Simulation summary

Task: estimate the vdW-DF-cx result for GdIr2 (space group Fd-3m).
Answer: atomic volume 18 Å^3/atom
As measured, GdIr2 (Fd-3m) has a volume of 17.93 Å³/atom (diffraction).

Q: What does r²SCANh give for CaV2O6 (space group C2/m)?
A: The atomic volume is 14 Å^3/atom.

Q: What does rVV10 give for MgCr2O4 (space group Cmcm) (remark: in its own antiferromagnetic order)?
A: The net magnetic moment μ is 0.0 μB/atom.

Q: What does r²SCAN+rVV10 give for α-Ta2C (space group P-3m1)?
A: The length of lattice vector a is 3.103 Å and the lattice parameter c is 4.932 Å.
Experimentally, Ta2C (P-3m1) has a = 3.091 Å (α, hexagonal).

Task: estimate the r²SCAN+D4 result for VCl3 (space group R-3, No. 148).
Answer: length of lattice vector a 6.091 Å and lattice parameter c 17.528 Å
As measured, it has a = 6.01, c = 17.34 Å (single crystal).

Task: estimate the AM05 result for orthorhombic SrH2.
Answer: E_form -0.5 eV/atom
As measured, it has a formation enthalpy of -43.1 kcal/mol (298.15 K).

Q: What does LAK give for marcasite-type FeSe2 (space group Pnnm, No. 58)?
A: The m_spin(Fe) is 3.45 μB.

Task: estimate the HSE06 result for inverse spinel CuFe2O4 (space group Imma, No. 74).
Answer: m_spin(Cu) 0.73 μB and m_spin(Fe) 3.99 μB

Q: What does rVV10 give for MnPSe3 (space group R-3, No. 148) (remark: in its own antiferromagnetic order)?
A: The net magnetic moment μ is 0.0 μB/atom.

Q: What does PET-OMat (a learned potential that was trained on PBE), at its own relaxed structure and not DFT's give for LuIr2 (space group Fd-3m, No. 227)?
A: The atomic volume is 18 Å^3/atom.
In the lab, LuIr2 (Fd-3m) shows a volume of 17.25 Å³/atom (diffraction).

Task: estimate the vdW-DF2 result for double perovskite Ba2NiWO6.
Answer: longitudinal velocity of sound 5.25 km s⁻¹, shear-wave speed 2.87 km s⁻¹ and ΘD 390 K

Q: What does B3LYP give for CdI2-type TiCl2 (space group P-3m1) (remark: it relaxed far from the starting structure; in its own antiferromagnetic order)?
A: The net magnetic moment μ is 0.0 μB/atom.

Task: estimate the rVV10 result for Co3Al2Si3O12 garnet.
Answer: atomic volume 10 Å^3/atom
As measured, Co3Al2Si3O12 (Ia-3d) has a volume of 9.41 Å³/atom (diffraction).

Task: estimate the BEEF-vdW result for L12 Ni3Si.
Answer: atomic volume 11 Å^3/atom

Task: estimate the MS2 result for B1 LaSe.
Answer: E_form -2.1 eV/atom
In experiments on it, the formation enthalpy is -398.5 kJ/mol (298.15 K, derived from measured atomisation enthalpy, Knudsen effusion mass spectrometry).

Task: estimate the r²SCANh result for Na2SiO3 (space group Cmc21, No. 36).
Answer: computed Eg^dir 5.84 eV

Q: What does r²SCANh give for kotoite-type Mg3(BO3)2?
A: The E_form is -2.9 eV/atom.

Task: estimate the vdW-DF2 result for B4C (space group Cm, No. 8).
Answer: atomic volume 7 Å^3/atom

Q: What does r²SCAN with spin-orbit coupling, by independent particles and with the shift to HSE06's gap, where absorption reaches 1 per μm give for BeTe (space group F-43m, No. 216) (at the r2SCAN geometry) (remark: by direct transitions alone, 1.76 eV above the indirect gap)?
A: The computed optical band gap energy is 4.16 eV.
As measured, it has a band gap of 2.8 eV (indirect).

Q: What does r²SCAN+D3 give for Cs2MgSn3Se8 (space group P212121, No. 19)?
A: The length of lattice vector a is 7.945 Å, the length of lattice vector b is 12.740 Å and the lattice parameter c is 18.534 Å.
When it is measured, a = 7.905, b = 12.766, c = 18.474 Å (293 K, diffraction, on the paper's own axes).

Task: estimate the rVV10 result for B1 LiCl (remark: without LO-TO splitting).
Answer: ω_max(Γ) 188 cm⁻¹
Measurements on LiCl (Fm-3m) find a highest zone-centre phonon of 201 cm⁻¹ (film, far-infrared transmission).

Task: estimate the r²SCAN+D4 result for Mn7SiO12 (space group I41/acd, No. 142).
Answer: length of lattice vector a 9.427 Å and lattice parameter c 18.648 Å
In experiments on it, a = 9.371, c = 18.847 Å (braunite, X-ray diffraction).

Q: What does PBE0 give for cubic GeTe (space group Fm-3m, No. 225)?
A: The length of lattice vector a is 5.958 Å.
Experiment gives it a = 6.01 Å (β, rock-salt, high-temperature phase, stable above 630-700 K).

Q: What does PBEsol+U give for NaCl-type TmTe (4f states included as valence states)?
A: The m_spin(Tm) is 1.01 μB.

Q: What does PBE give for VMoO5 (space group P4/n, No. 85)?
A: The computed bandgap energy is 0.7 eV.
In experiments on it, the optical gap is 0.9 eV (direct allowed extrapolation, lower of two edges, photoacoustic spectroscopy).

Q: What does PBEsol give for Zr2Ag (space group I4/mmm, No. 139)?
A: The atomic volume is 21 Å^3/atom.
When it is measured, the volume is 21.08 Å³/atom (diffraction).

Task: estimate the r²SCANh result for ScF3 (space group Pm-3m).
Answer: isotropic shear modulus 44.5 GPa, isotropic modulus of elasticity E 116 GPa, Poisson's ratio of a randomly oriented polycrystal 0.307, stiffness matrix element C11 263 GPa, stiffness matrix element C12 19.2 GPa and stiffness matrix element C13 19.2 GPa

Q: What does optB86b-vdW give for Zr2Ga (space group I4/mcm)?
A: The net magnetic moment μ is 0.0 μB/atom.

Task: estimate the rVV10 result for TiBe12 (space group I4/mmm, No. 139).
Answer: net magnetic moment μ 0.0 μB/atom

Q: What does vdW-DF2 give for A15 Mo3Si (space group Pm-3n)?
A: The length of lattice vector a is 5.005 Å.
Experimentally, it has a = 4.89 Å.

Task: estimate the r²SCAN+U result for TbIG (Tb3Fe5O12).
Answer: isotropic shear modulus 77.4 GPa, isotropic modulus of elasticity E 201 GPa, Poisson's ratio of a randomly oriented polycrystal 0.300, stiffness matrix element C11 274 GPa, stiffness matrix element C12 115 GPa and stiffness matrix element C13 115 GPa

Q: What does PBE give for IrSi3 (space group P63mc)?
A: The net magnetic moment μ is 0.0 μB/atom.